In₃N₂As (Cm)
functional: HSE12
volume: 18.8 Å^3/atom

ZrSnTe (P4/nmm)
functional: PET-OMat-S (machine-learned potential)
volume: 24.7 Å^3/atom

In₄N₂PAs (I4̄), (001) plane strained biaxially by -1.5%
functional: r²SCAN
volume: 20.3 Å^3/atom

NaBeAs (P4/nmm)
functional: r²SCAN
volume: 17.2 Å^3/atom
experimental value: NaBeAs (P63/mmc): volume = 18.85 Å³/atom (diffraction)